Calculated properties

crystal, symmetry, system, measured, functional, remark, result
chromium telluride Cr₅Te₈, P2/m, -, "CrTe1.6 (alloy, C2/m): saturation moment per atom = 0.9231 μB (saturation magnetization)", DFT-r2SCAN, -, maximum atomic magnetic moment μ_max 3.53 μ_B; saturation magnetisation μ_0M_s 0.50 T; magnitude of the spin polarization at the Fermi level 49 %; energy of the lowest non-ferromagnetic order relative to the ferromagnetic state 39 meV per magnetic atom
iron niobium bromide FeNbBr₈, Cmcm, -, -, r2SCAN+rVV10, -, maximum atomic magnetic moment μ_max 3.72 μ_B; saturation magnetisation μ_0M_s 0.00 T; energy of the lowest non-ferromagnetic order relative to the ferromagnetic state -16 meV per magnetic atom
intermetallic Ho₂Ir₇, R3̄m, -, -, DFT-PBE, -, shear modulus 82.6 GPa; Young's modulus E 220 GPa
potassium tin arsenide K₂SnAs₂, Ibam, -, -, DFT-r2SCAN, -, average volume per atom 33.9 A^3/atom
BaLaMn2O6, Fm-3m, transition: Curie, -, PBE linear response, -, Weiss temperature from linear-response exchange parameters -45 K
chalcopyrite copper aluminum diselenide, -, -, "band gap = 2.67 eV (chalcopyrite, 298 K)", DFT-HSE06, -, computed energy band gap 2.28 eV
intermetallic Mn₂Ni₅Pd, I4/mmm, -, -, r2SCAN+rVV10, -, average volume per atom 11.7 A^3/atom
intermetallic Pa₂V, P6/mmm, -, -, DFT-r2SCAN, -, incompressibility 131 GPa
thorium iridium phosphide ThIr₂P₂, P3₁21, -, -, DFT-PBE, -, average volume per atom 18.7 A^3/atom
CrSiP₂, C2, -, -, DFT-r2SCAN, -, maximum atomic magnetic moment μ_max 3.18 μ_B; saturation magnetisation μ_0M_s 0.00 T; energy of the lowest non-ferromagnetic order relative to the ferromagnetic state -19.1 meV per magnetic atom
potassium sulfite, P3̄m1, -, -, r2SCAN+rVV10, -, shear modulus 12 GPa; Young's modulus E 33 GPa
Gd4Pt2Au7Ga7, P-4m2, -, -, DFT-r2SCAN, -, magnetic moment per atom 0.00 μ_B/atom
H₃Br₄O₂Cl, P1, -, -, optB86b-vdW, -, E_form -0.43 eV per atom
Co2VO5, C2/c, -, -, a study of an altermagnet's splitting in HSE06 (with r2SCAN+U's k-mesh correction), from a coarse k-mesh, mean AM spin splitting at the HSE06 level 0.112 eV
cesium bismuth copper bromide Cs₂BiCuBr₆, Fm3̄m, -, -, DFT-r2SCAN, -, computed energy band gap 0.87 eV
KGdCuO3, C2/m, -, -, DFT-r2SCAN, -, mass density 5.93 g cm⁻³; energy relative to the most stable decomposition products -15 meV per atom; cohesive energy of the solid 5.11 eV per atom